DFT results

With PBE+D3(BJ), we obtain for Re4S5Se3 in Pm a lattice constant a of 5.750 Å, a lattice constant b of 3.052 Å, a lattice constant c of 12.52 Å, a density of 8.630 g/cm³, a mean distance to the nearest neighbour of 2.418 Å and a β of the conventional cell of 90.85 °. When unstrained NaVO2 (C2/m) is measured, the ordered moment is 0.98 μB (powder, for V). With DFT-PBEsol, we obtain for NaVO2 in C2/m ((001) biaxial strain, ε = -0.5%) a density of states within about 0.4 eV of the Fermi level of 0.540 states/eV per atom, a largest spin moment on one atom of 1.460 μB, an energy relative to the unstrained cell of 0.519 meV/atom and a mean in-plane stress, positive in tension of -1.338 GPa.